| Compound | Symmetry | System | Functional | Remark | Result | measured |
|---|---|---|---|---|---|---|
| γ-WO3 | - | sodium incorporated on the tungsten sublattice (site 2 of 2), 1 of 8 replaced | r2SCAN | doubtful | substitution energy E_sub 13.26 eV | - |
| (11-20) rhombohedral In2Al2BAs5 surface | R3m | 6.0 Å thick film | TM | doubtful: it includes the strain energy of another functional's geometry | surface energy γ 0.47 J/m2 | - |
| RhPt2Bi4 | - | slab cut parallel to the (001) plane, ca. 12 Å thick, in the ordered crystal's own setting, outermost Bi sites occupied by Sn | HISS+SOC | - | electron work function 4.52 eV | - |
| (100) orthorhombic Mg2Cd3Se2Te3 surface | Imm2 | 8.9 Å thick film | SCAN+rVV10 | doubtful: it includes the strain energy of another functional's geometry | surface energy γ 0.40 J/m2 | - |
| triclinic Ca3MgNb2N6 | P1 | - | SevenNet-0 (machine-learned potential) | - | polycrystalline shear modulus in the Voigt-Reuss-Hill approximation 39.41 GPa; Hill-averaged Young's modulus 106.0 GPa; highest Γ-point phonon frequency of the simulation cell 737.1 cm⁻¹; mixing enthalpy with respect to C2/c Ca2NbN3 and C2/c Mg2NbN3 25.99 meV/atom; Hill-averaged Poisson ratio 0.345; vL (polycrystal) 6.602 km/s | - |
| monoclinic CsCdInP2 | C2/m | selenium incorporated on the phosphorus sublattice (3-fold site), 1 of 12 replaced | PBEsol | doubtful | substitution energy E_sub -0.77 eV | - |
| Zr8MoWGe6 | I-42m | - | PBEsol | - | bulk modulus B 154 GPa | - |
| tetragonal Pd2Au2Bi | P4/mbm | - | PBEsol | without LO-TO splitting | top zone-centre optical mode 193 cm⁻¹ | - |
| Hf2CoN2 | I4/mmm | - | LDA | - | near-Fermi-level density of states (DOS, window half-width ≈ 0.2 eV) 0.353 states/eV per atom | - |
| trigonal RbNiInCl6 | P312 | neutral chlorine self-interstitial, simulation box of 27 atoms | r2SCAN+rVV10 | - | cell spin magnetic moment 7 Bohr magnetons; largest single-site spin moment (m_max) 1.629 Bohr magnetons | - |
| LaRuIn4 | - | slab cut parallel to the (001) plane, ca. 15 Å thick, in the ordered crystal's own setting, outermost In sites occupied by Sn | HSE06 | - | theoretical E_gap 0.00 eV | - |
| Mg2NbRh4In | P4/mmm | neutral Rh vacancy, 32-atom cell | HSEsol | - | near-Fermi-level density of states (DOS, window half-width ≈ 0.4 eV) 0.290 states/eV per atom | - |
| Y2ScAg3S6 | P31m | - | r2SCAN | - | cell volume per atom 22.5 Å³/atom | - |
| (110) tetragonal Hf4CuZn3 surface | P4/mmm | 6.8 Å thick film | HSE06 | - | electron work function 4.32 eV | - |
| CsLuTe2 | R-3m | - | DD-r2SCANH | - | theoretical largest energy gap near the Fermi level 2.468 eV; theoretical highest occupied to lowest unoccupied eigenvalue gap 2.468 eV | - |
| (110) orthorhombic FeCo3Ge surface | Cmcm | 7.6 Å thick film | PBEsol | - | near-Fermi-level density of states (DOS, window half-width ≈ 0.2 eV) 1.006 states/eV per atom; spin polarisation of the electronic states near the Fermi level -51.58 %; largest single-site spin moment (m_max) 2.877 Bohr magnetons | - |
| antifluorite Li2O | - | - | GW (G0W0@PBE) | - | theoretical E_gap 7.29 eV | band gap 8.0 eV |
| rhombohedral Ga3Al3B2P8 | R3m | selenium incorporated on the phosphorus sublattice (site 1 of 8), 1 of 24 replaced | PET-OMat-S+D3(BJ) (machine-learned potential) | - | substitution energy E_sub 0.44 eV | - |
| tetragonal Mg2SnSiN4 | I-42m | aluminum incorporated on the silicon sublattice, 1 of 5 replaced | PBEsol | - | substitution energy E_sub 1.85 eV | - |
| cubic Cr6GaGe | Pm-3 | - | N12 | - | theoretical E_gap 0.00 eV | - |
| Cs2CaCl2I2 | I4/mmm | - | PBEsol | doubtful | directionally averaged hole effective mass (harmonic mean) 1.122 m_0 | - |
| (010) monoclinic BaAgVTe3 surface | P21/m | 8.5 Å thick film | HSE06 | - | total magnetic moment per atom 0.33 μB per atom | - |
| tetragonal ZrOTe | P4/nmm | selenium incorporated on the tellurium sublattice, 1 of 8 replaced | r2SCAN+D3(BJ) | - | lattice constant a 3.627 Å; c-axis length 8.920 Å; average of the 12 shortest interatomic distances from the doping site 3.239 Å; ΔV_atom/V_atom -1.347 % | - |
| orthorhombic WMoS3Se | Pmn21 | 2D sheet, 2-layer slab | rVV10 | doubtful | electron affinity (EA) 4.76 eV | - |